1. K2AlF5 (P4/mmm), neutral K vacancy, 32-atom cell: DFT-PBEsol net spin magnetic moment per cell 1 μB, largest local spin magnetic moment μ_spin 0.048 μB
2. Mo₂Ti₂ZrHfN₆ (Pm): DFT-r2SCAN formation energy from the elements -1.44 eV per atom
3. PbCdSSe (R3m), (112̄0) surface, 4.1 Å thick layer: DFT-PBEsol E_surf 0.25 J/m^2
4. hafnium niobium sulfide (HfNbS₄) (P2/m), sheet, number of layers: 1: PBE+D3(BJ) work function Φ 5.37 eV
5. Sn₄S₆TeSe (Pm): PBE+D3(BJ) volume 24.2 Å3/atom
6. NiAs-type chromium monotelluride, (101̄0) surface, 10.5 Å thick layer: DFT (LDA) (remark: doubtful: it includes the strain energy of another functional's geometry) E_surf 0.76 J/m^2
7. wurtzite beryllium telluride, Bi_Te center, 1 out of 18: RPBE calculated widest band gap in the vicinity of the Fermi level 1.933 eV, calculated E_LUMO − E_HOMO 0.000 eV; vs lab value: undoped BeTe (F-43m): band gap = 2.8 eV
8. AlBP2 (C2/m), Ge substituting for P (next to 1 Al, 2 B and 1 P), 1 in 24: rVV10 energy of substitution 0.86 eV
9. B1 lead(II) sulfide, (001) surface, 8.9 Å thick layer: DFT-PBEsol conduction band minimum below the vacuum level 3.58 eV; vs lab value: PbS (Fm-3m): electron affinity = 4.6 eV (300 K)
10. zirconium platinum silicide (ZrPt₃Si₄) (Pm), Pt_Si× center (site 4 of 4), 32-atom supercell: DFT-r2SCAN electronic DOS in a window of about ±0.4 eV centered on the Fermi energy 0.373 states/eV per atom
11. lithium tantalum niobium oxide (Li₂TaNbO₆) (R3), V_O× center (site 2 of 2), 40-atom supercell: DFT-PBE average outward displacement of the defect's nearest neighbors 0.058 angstrom, largest displacement magnitude among host-lattice atoms 0.144 angstrom
12. YSeH (P6̄m2), (112̄0) surface, 5.7 Å thick layer: PW91 E_surf 1.09 J/m^2
13. Mg2AgZn (Fm-3m): DFT-PBE electronic DOS in a window of about ±0.2 eV centered on the Fermi energy 0.285 states/eV per atom, Fermi velocity averaged over the Fermi surface 12.43 10⁵ m/s
14. InGaZnO₄ (IGZO) (R3m), V_Ga× center, 28-atom supercell: WC net spin magnetic moment per cell 3 μB, largest local spin magnetic moment μ_spin 0.514 μB
15. Pt3PdBi8 (R-3): MACE-MPA-0 (machine-learned potential) volume 26.6 Å3/atom
16. cobalt iridium nickel silicide (CoIrNi₂Si₈) (R3̄m): GFN1-xTB (tight binding) Hill-averaged shear modulus G_H 16.20 GPa, polycrystalline Young's modulus (Hill) 46.50 GPa, second-order elastic constant C11 156.2 GPa, second-order elastic constant C12 112.0 GPa, second-order elastic constant C13 97.56 GPa, second-order elastic constant C33 155.8 GPa
17. GeSSe (P3m1), sheet, 3 layers thick: r2SCAN+D3(BJ) (remark: doubtful: the gap is so narrow that the bands may be crossed or inverted) calculated direct band gap 0.640 eV
18. manganese iron germanide (MnFeGe₄) (I422), (100) surface, 11.9 Å thick layer: DFT-PBE E_surf 1.34 J/m^2
19. bcc gold, (110) surface, 9.2 Å thick layer: optB88-vdW E_surf 1.28 J/m^2; vs lab value: Au (fcc, Fm-3m): mean surface energy = 1.4 J/m²
20. cesium copper niobium selenide (Cs₂CuNbSe₄) (Fddd), (100) surface, 5.7 Å thick layer: DFT-PBE conduction band minimum below the vacuum level 3.56 eV
21. LuNi2Si2 (I4/mmm), neutral Ni vacancy, under -1% of biaxial strain in the (001) plane, 25-atom cell: DFT-PBEsol electronic DOS in a window of about ±0.4 eV centered on the Fermi energy 0.583 states/eV per atom
22. scandium indium nitride (Sc₄InN₅) (C2/m), O_N center (next to 6 Sc), 1 out of 15: MACE-MPA-0 (machine-learned potential) energy of substitution -3.06 eV
23. MoTaS₃Se (P3m1), Sb_Mo center, 1 out of 4: PBE+D3(BJ) unit-cell parameter a 3.340 angstrom, unit cell dimension c 12.07 angstrom, average distance from the impurity site to the 6 nearest atoms 2.578 angstrom, lattice volume change on a per-atom basis 4.061 %
24. gallium aluminum nitride (GaAlN₂) (Cm): PBE0@PBE calculated E_g 4.68 eV
25. intermetallic Pd₆ZnPb (P4/mmm), Pd_Pb× center, 32-atom supercell: DFT-r2SCAN electronic DOS in a window of about ±0.4 eV centered on the Fermi energy 0.846 states/eV per atom
26. TaNbC2 (C2/m), (100) surface, 11.0 Å film: DFT-PBE electronic DOS in a window of about ±0.2 eV centered on the Fermi energy 0.379 states/eV per atom
27. AuAl (P21/m), (010) surface, 3.5 Å film: DFT-PBE E_surf 0.87 J/m^2
28. In₅P₄As (Imm2): DFT-PBE calculated direct band gap 0.186 eV
29. LiF₂H (R3̄m): DFT-PBE unit-cell parameter a 3.042 angstrom, unit cell dimension c 13.21 angstrom; vs lab value: a = 3.003, c = 13.186 Å (CsCl2I type)
30. orthorhombic ruthenium ditelluride: DFT-PBEsol (remark: doubtful: it includes the strain energy of another functional's geometry) formation energy from the elements -0.34 eV per atom; vs lab value: RuTe2 (Pa-3): formation enthalpy = -121.1 kJ/mol (powder, 298.15 K, Knudsen effusion mass spectrometry at 860-1030 K)
31. SiSn (F-43m): DFT-PBE volume 27.9 Å3/atom
32. Al6N5P (Cm), neutral Al vacancy (site 2 of 6), 36-atom cell: SCAN net spin magnetic moment per cell 1 μB, largest local spin magnetic moment μ_spin 0.499 μB